compound & space group & system & functional & result & observed \\
\hline
TaIrSi & Pnma, no. 62 & - & v2-sregTM & density of states within about 0.4 eV of the Fermi level 0.301 states/eV per atom & - \\
PbHfO₃ (101̄1) & R3̄, no. 148 & 13.9 Å film & r²SCAN+SOC & theoretical smallest direct gap 2.786 eV & bulk PbHfO3 (perovskite, Pbam): band gap = 3.4 eV (optical measurement) \\